Calculated properties

Task: estimate the r2SCAN result for Sb substituting for Si (next to 6 Co, 1 Ir and 6 Si) in rhombohedral cobalt iridium silicide (Co$_3$IrSi$_4$) (R3) (1 out of 16) (remark: doubtful: it includes the strain energy of another functional's geometry).
Answer: substitution energy 2.52 eV

Q: What does MACE-MPA-0 (machine-learned potential) give for Bi substituting for Te (next to 6 Ge) in trigonal Ge$_2$As$_2$Te$_5$ (P$\bar{3}$m1) (1 out of 20) (remark: doubtful: it includes the strain energy of another functional's geometry)?
A: The substitution energy is 0.95 eV.

Q: What does PBEsol give for tetragonal TiNbCN (I$\bar{4}$m2)?
A: The volume per atom is 10.2 A^3/atom.

Q: What does PBE give for GeSi7 (P1)?
A: The theoretical largest E$_g$ near the Fermi energy is 0.579 eV and the theoretical energy separation between the highest filled and lowest empty states is 0.579 eV.

Task: estimate the PBE result for tetragonal lithium cobalt arsenide (LiCoAs) (P4/nmm).
Answer: lattice constant a 3.750 angstrom, cell parameter along the c axis 6.107 angstrom, mass per unit volume 5.446 g/cc, mean nearest-neighbour (NN) spacing 2.459 angstrom and closest atom–atom distance 2.347 angstrom

Task: estimate the LDA result for a trigonal Ge$_4$Si$_3$C(11$\bar{2}$0) slab (P3m1) (9.4 Å thick layer) (remark: doubtful: it includes the strain energy of another functional's geometry).
Answer: surface formation energy 0.70 J/m2

Q: What does PBEsol give for Ti substituting for Sc in rhombohedral lanthanum scandium aluminum oxide (La$_2$ScAlO$_6$) (R$\bar{3}$) (1 out of 4)?
A: The lattice constant a is 5.528 angstrom, the cell parameter along the c axis is 13.38 angstrom, the average distance from the dopant site to its 6 nearest neighbors is 2.009 angstrom and the atomic volume change ΔΩ/Ω$_0$ is -0.876 %.

Q: What does LDA give for a sheet of orthorhombic SnGePI (Pmn2$_1$) (1-layer) (remark: doubtful: it includes the strain energy of another functional's geometry)?
A: The formation enthalpy is -0.28 eV atom⁻¹.

Task: estimate the PBEsol result for orthorhombic tantalum pentoxide (Ta$_2$O$_5$) (Cmmm).
Answer: theoretical energy band gap 2.18 eV
In the lab, Ta2O5 (phase not stated) shows a band gap of 4.2 eV (300 K).

Task: estimate the CHGNet 0.3.0+D3(BJ) (machine-learned potential) result for GeSiO4 (Cmmm).
Answer: volume per atom 8.7 A^3/atom

Task: estimate the r2SCAN result for S_{Br} in hexagonal RbSn2AsBr2 (P-6m2) (sublattice concentration 1/8) (remark: doubtful).
Answer: substitution energy 0.87 eV

Q: What does PBEsol give for monoclinic Ge$_2$ScSbTe$_5$ (Cm)?
A: The theoretical lowest direct band-gap energy E$_{dir}$ is 0.557 eV.

Q: What does PBEsol give for a tetragonal intermetallic HfZrAl$_6$(100) slab (I4mm) (9.9 Å thick layer)?
A: The near-Fermi-level density of states (DOS, window half-width ≈ 0.2 eV) is 0.422 states/eV per atom.

Task: estimate the r2SCAN result for a (11$\bar{2}$0)-oriented surface of hexagonal sodium tin nitride (NaSnN) (P6$_3$mc) (8.3 Å thick layer).
Answer: CBM depth below vacuum 2.81 eV

Task: estimate the HSE06@PBE result for a (010)-oriented surface of orthorhombic cadmium mercury zinc telluride (CdHgZnTe$_3$) (Imm2) (6.7 Å thick layer).
Answer: CBM depth below vacuum 3.61 eV

Q: What does PBEsol give for La2ScS3 (Immm)?
A: The formation enthalpy is -2.09 eV atom⁻¹.

Q: What does PBEsol give for the (11-20) surface of HfZrN2 (P-6m2) (6.3 Å film)?
A: The surface formation energy is 2.78 J/m2.

Q: What does PBE give for neutral Cu on the As site in hexagonal sodium copper arsenide (NaCuAs) (P6$_3$/mmc) (supercell of 24 atoms) (remark: doubtful)?
A: The near-Fermi-level density of states (DOS, window half-width ≈ 0.4 eV) is 0.530 states/eV per atom.

Q: What does PBE give for tetragonal La$_6$In$_8$ICl (I4/m)?
A: The near-Fermi-level density of states (DOS, window half-width ≈ 0.4 eV) is 0.481 states/eV per atom.

Q: What does PBEsol give for hexagonal manganese telluride (MnTe) (P6$_3$/mmc) (remark: not the ground state)?
A: The lattice constant a is 4.118 angstrom, the cell parameter along the c axis is 5.679 angstrom, the mass per unit volume is 7.271 g/cc, the mean nearest-neighbour (NN) spacing is 2.769 angstrom and the closest atom–atom distance is 2.769 angstrom.
In the lab, it shows a = 4.116, c = 6.661 Å (polycrystal, 4 K, neutron powder diffraction). In the lab, MnTe (hexagonal, P63/mmc) shows a density of 6 g/cm³ (298 K).

Q: What does LDA give for a (10$\bar{1}$0)-oriented surface of hexagonal tungsten arsenide (WAs) (P6$_3$mc) (10.5 Å thick layer)?
A: The near-Fermi-level density of states (DOS, window half-width ≈ 0.4 eV) is 0.519 states/eV per atom.

Task: estimate the PBEsol result for orthorhombic K$_2$SeS$_2$ (Cmc2$_1$) (remark: doubtful).
Answer: one-third of the trace of the high-frequency dielectric tensor 5.802 and orientationally averaged refractive index in the long-wavelength limit 2.409

Task: estimate the WC result for a rhombohedral Be$_3$ZnS$_2$Se$_2$(11$\bar{2}$0) slab (R3m) (5.4 Å thick layer) (remark: doubtful: it includes the strain energy of another functional's geometry).
Answer: surface formation energy 0.64 J/m2

Task: estimate the PBEsol result for neutral H at an interstitial site in tetragonal intermetallic LaPb$_3$ (P4/mmm) (biaxially strained by +1% in the (001) plane, cell of 32 atoms).
Answer: max. displacement of host atoms 0.135 angstrom

Task: estimate the PBEsol result for Na substituting for Ca (4-fold site) in orthorhombic dicalcium silicide (1 out of 16).
Answer: theoretical energy separation between the highest filled and lowest empty states 0.000 eV

Q: What does PBEsol give for La substituting for Hf in tetragonal hafnium oxide (HfO$_2$) (P4$_2$/nmc) (+0.5% (001) epitaxial strain, dopant fraction 1/8)?
A: The substitution energy is 3.29 eV.

Task: estimate the PW91 result for ilmenite-type lithium niobate.
Answer: formation enthalpy -2.64 eV atom⁻¹
Experimentally, LiNbO3 (hexagonal, R3c) has a formation enthalpy of -1365.2 kJ/mol, or -2.8299 eV/atom (298 K).

Task: estimate the PBEsol result for a (11$\bar{2}$0)-oriented surface of rhombohedral rubidium hexafluoroarsenate (RbAsF$_6$) (R$\bar{3}$) (11.4 Å thick layer).
Answer: ionization potential (IP) 9.39 eV

Task: estimate the PBE result for a (010) film of Ti2GaSi (about 10 Å thick (on the ordered crystal's own axes), with Cd for the outermost Ga).
Answer: net spin moment 0.21 μB/atom

Q: What does AM05 give for Cl substituting for S in tetragonal platinum(II) sulfide (1 out of 16)?
A: The theoretical energy separation between the highest filled and lowest empty states is 0.000 eV.

Q: What does r2SCAN give for CaAu2Si2 (Fmmm)?
A: The theoretical energy band gap is 0.00 eV.

Task: estimate the PBEsol result for the (11-20) surface of In2GaAlO6 (R-3) (10.5 Å film).
Answer: theoretical lowest direct band-gap energy E$_{dir}$ 1.443 eV